Ge₂Ga₂O₅ (P3̄m1, no. 164)
functional: GW (G0W0 from PBE)
calculated band gap: 1.06 eV

SnSi₇C₈ (P3m1, no. 156), -3% uniaxial strain along [0001]
functional: MACE-MPA-0+D3(BJ) (machine-learned potential)
volume: 10.8 Å³ per atom

HfMoS4, sheet, +1.5% biaxial strain in its plane
functional: GGA-PBEsol
density of states within about 0.2 eV of the Fermi level: 0.539 states/eV per atom
energy relative to the unstrained cell: 5.713 meV/atom
mean in-plane stress, positive in tension: 1.977 N/m

vanadium sesquioxide (V₂O₃) (R3̄m, no. 166), -0.8% biaxial strain in the (0001) plane
functional: GGA-PBEsol
calculated band gap: 0.00 eV
experiment: unstrained V2O3 (phase not stated): band gap 0.6 eV (approximate, insulating phase below about 150 K)

In2GaAlO6 (R3), +3% uniaxial strain along [0001]
functional: GGA-PBE
energy relative to the unstrained cell: 5.808 meV/atom
uniaxial stress, positive in tension: 5.913 GPa

CuZn₃O₄ (Cm, no. 8)
functional: r²SCAN+D3(BJ)
remark: doubtful: it includes the strain energy of another functional's geometry
formation energy: -1.34 eV per atom

chalcopyrite lithium indium telluride (I4̄2d, no. 122)
functional: PET-OMat-S (machine-learned potential)
shear modulus (Hill average): 8.84 GPa
Young's modulus (Hill average): 23.47 GPa
elastic constant C11: 28.37 GPa
elastic constant C12: 17.74 GPa
elastic constant C13: 19.88 GPa
elastic constant C33: 33.96 GPa

Au₂Sn (P6₃/mmc, no. 194), on the lattice of Au2Ag
functional: GGA-PBEsol
density of states within about 0.2 eV of the Fermi level: 0.317 states/eV per atom

Cs₃ClBr₂ (P6̄m2, no. 187)
functional: PBEsol+D3(BJ)
elastic constant C33: 28.95 GPa
elastic constant C44: 11.39 GPa
Poisson's ratio (Hill average): 0.342
longitudinal speed of sound in a polycrystal: 2.397 km/s
transverse speed of sound in a polycrystal: 1.173 km/s
elastic Debye temperature: 112.9 K

Sr₂ZrTiO₆ (I4/m, no. 87)
functional: GGA-PBE
remark: doubtful
hole mass (harmonic mean over directions): 2.093 m_e

Cd₄HgS₅ (Imm2, no. 44), +3% biaxial strain in the (001) plane, other dimensions held
functional: PET-MAD-S 1.6+D3(BJ) (machine-learned potential)
lowest optical phonon at the zone centre (negative if imaginary): 26.51 cm⁻¹

VCoNiSi (I4̄m2, no. 119), at 16 GPa
functional: GGA-PBE
lattice constant a: 4.114 Å
lattice constant c: 5.107 Å
density: 7.557 g/cm³
mean distance to the nearest neighbour: 2.421 Å

HgZnS2 (P2), -2.4% uniaxial strain along [001]
functional: GGA-PBE
remark: doubtful
hole mass (harmonic mean over directions): 0.805 m_e

Na2Ba2H3F3 (P-4m2)
functional: mBJ
remark: doubtful
hole mass (harmonic mean over directions): 3.342 m_e

Fe2Co2PdNi3 (Pmm2)
functional: LDA (VWN)
density of states within about 0.2 eV of the Fermi level: 0.792 states/eV per atom
spin polarisation near the Fermi level: -54.61 %
largest spin moment on one atom: 2.868 μB

SnSi2O6 (C2), on the lattice of GeSi2O6
functional: GGA-PBEsol
mean electron effective mass: 0.52 electron masses

SnHg₃Hf₄O₁₂ (Im3̄, no. 204)
functional: MACE-MPA-0 (machine-learned potential)
volume: 13.4 Å³ per atom

NbRu (P6̄m2, no. 187)
functional: DFT-LDA
volume: 14.9 Å³ per atom
experiment: NbRu (P4/mmm): volume 15.88 Å³/atom (diffraction)

Pb₂ZrNbO₆ (P4/mmm, no. 123), +2.4% shear strain between [110] and [001]
functional: GGA-PBEsol
remark: doubtful: the cells may differ in a second way, such as a distortion that only some of them made, so their differences needn't come from the stated change
mean distance to the nearest neighbour: 2.147 Å
shortest distance from Pb to its first shell of neighbours: 2.623 Å
longest distance from Pb to its first shell of neighbours: 3.163 Å

GdTiO3Cl (C2/m)
functional: PBE+U
largest spin moment on one atom: 6.840 μB

InGaNAs (R3m, no. 160)
functional: DFT-LDA
volume: 18.4 Å³ per atom

CO2 (Ima2)
functional: GGA-PBEsol
density: 2.634 g/cm³
mean distance to the nearest neighbour: 1.386 Å
lattice constant a: 8.601 Å
lattice constant b: 6.394 Å
lattice constant c: 4.036 Å
mean distance from the C site to its 4 nearest neighbours: 1.394 Å
experiment: CO2 (solid, Pa-3): density 1.565 g/cm³ (193 K)

tungsten trioxide (WO₃) (P4/nmm, no. 129), +1.5% uniaxial strain along [001]
functional: PW91
remark: doubtful
hole mass (harmonic mean over directions): 1.634 m_e

antimony selenide (Sb₂Se₃) (Pnma, no. 62), +3% uniaxial strain along [010]
functional: PBE+D3(BJ)
volume: 26.6 Å³ per atom
experiment: unstrained Sb2Se3 (Pnma): volume 27.09 Å³/atom (diffraction)